Computed values

| formula | symmetry | system | theory | remark | result | experimental value |
|---|---|---|---|---|---|---|
| rhombohedral TiSTe | #166 | - | PBEsol+SOC | - | calculated band gap E_g 0.00 eV | - |
| L12 Ni3Mn | - | - | LAK | - | calculated band gap E_g 0.00 eV | band gap = 0 eV (ordered fcc, metallic, no gap) |
| InAlB2As4 | Pmm2 | - | PET-OMat-S (machine-learned potential) | - | K_0 82 GPa | - |
| triclinic PN2F5 | #1 | - | DD-RSH-CAM | - | calculated band gap E_g 15.58 eV | - |
| rhombohedral BaAuZn2 | #166 | - | PET-OMAD-S (machine-learned potential) | without LO-TO splitting | top zone-centre optical mode 165 cm^-1 | - |
| hexagonal LuAuO2 | #194 | - | SevenNet-l3i5 (machine-learned potential) | - | enthalpy of formation -2.30 eV/atom | - |
| HfTiCSb | P63mc | - | PET-OMat-S (machine-learned potential) | - | stiffness matrix element C44 101.1 GPa; Poisson's ratio ν_H in the Hill approximation 0.265; polycrystalline P-wave velocity 5.100 km/s; polycrystalline shear wave velocity 2.882 km/s; elastic Debye temperature θ_D 376.2 K | - |
| trigonal PbSWO6 | #143 | - | r2SCAN meta-GGA | - | enthalpy of formation -1.74 eV/atom | - |
| trigonal ScCu2GaO4 | #164 | - | r2SCAN meta-GGA | without LO-TO splitting | top zone-centre optical mode 756 cm^-1 | - |
| orthorhombic CsRbPdCl4 | #47 | - | LC-ωPBE | - | calculated band gap E_g 8.93 eV | - |
| orthorhombic OsIr3 | #65 | - | HSE06 hybrid DFT | - | calculated band gap E_g 0.00 eV | - |
| monoclinic Ag2PbSnS2Se2 | #5 | - | r2SCAN meta-GGA | - | mean atomic volume 26.2 A^3/atom | - |
| CsNdO2 | R-3m | at 4 GPa | DFT (PBEsol) | doubtful | shortest O–neighbor distance in the first coordination shell 2.349 Å; longest O bond length in the first coordination shell 2.349 Å; relative change in volume ΔV/V_0 -4.614 % | - |
| tetragonal Sn2Au4SbBi | #139 | - | DFT (PBEsol) | - | modulus of rigidity (Hill average) 18.56 GPa; Young's modulus E in the Hill approximation 52.01 GPa; Poisson's ratio ν_H in the Hill approximation 0.401 | - |
| Mg3Ir2PtIn3 | P-62m | - | DFT-LDA | - | enthalpy of formation -0.40 eV/atom | - |
| tetragonal ScPt2Ga | #123 | - | r2SCAN meta-GGA | - | crystallographic density D_x 12.89 g/cm³; average nearest-neighbor distance 2.760 Å; unit-cell parameter a 3.373 Å; unit-cell parameter c 5.715 Å; average Pt-site bond length (14 nearest neighbors) 2.961 Å | - |
| monoclinic Zn3BiI3 | #6 | - | DD-r²SCANH | - | calculated direct band gap 1.523 eV | - |
| tetragonal B3N2P | #119 | +1.5% biaxial strain in (110), no Poisson relaxation | r2SCAN meta-GGA | - | average nearest-neighbor distance 1.693 Å; shortest N–neighbor distance in the first coordination shell 1.653 Å; longest N bond length in the first coordination shell 1.660 Å | - |
| orthorhombic Sc2Ni2Si | #71 | ε_biax = -2.25% in the (001) plane | vdW-DF2 | - | mean atomic volume 16.0 A^3/atom | - |
| CaAgLaGa | F-43m | - | r2SCAN meta-GGA | - | room-temperature resistivity 40.3 μΩ·cm | - |
| orthorhombic La3P2Te | #71 | - | OFR2 | - | mean atomic volume 28.9 A^3/atom | - |
| rhombohedral CaBi2ZrO6 | #146 | at 6 gigapascals | r2SCAN meta-GGA | - | calculated band gap E_g 3.52 eV | - |
| monoclinic YAl2Si2 | #12 | - | HSE03 | - | density of states within about 0.2 eV of the Fermi energy 0.516 states/eV per atom | - |
| cubic CrFeCoPb | #216 | - | HSE06 hybrid DFT | doubtful | enthalpy of formation 0.56 eV/atom | - |
| Sr2Ca2I3Br5 | Cm | - | r2SCAN meta-GGA | doubtful: it includes the strain energy of another functional's geometry | enthalpy of formation -2.31 eV/atom | - |
| orthorhombic CsKPt3Se4 | #42 | - | DFT (PBEsol) | - | K_0 18 GPa | - |
| hexagonal Nb5Zn | #189 | - | DFT (PBEsol) | - | calculated band gap E_g 0.00 eV | - |
| rhombohedral TaNbCo3Cu | #160 | - | r2SCAN meta-GGA | - | unit-cell parameter a 4.789 Å; unit-cell parameter c 11.44 Å; crystallographic density D_x 11.28 g/cm³; average nearest-neighbor distance 2.483 Å; shortest Nb–neighbor distance in the first coordination shell 2.725 Å; longest Nb bond length in the first coordination shell 2.915 Å | - |
| MgAl2O4 spinel | #227 | - | MS-B86bl | - | mean atomic volume 9.7 A^3/atom | volume = 9.87 Å³/atom (diffraction) |
| orthorhombic InZrF5 | #44 | - | r²SCAN+SOC | - | mean atomic volume 21.4 A^3/atom | - |
| orthorhombic WRh3Al4 | #47 | - | SevenNet-l3i5 (machine-learned potential) | - | K_0 204 GPa | - |
| BaCaNi | P21/m | +2% uniaxial strain along [100] | GAM | - | mean atomic volume 36.4 A^3/atom | - |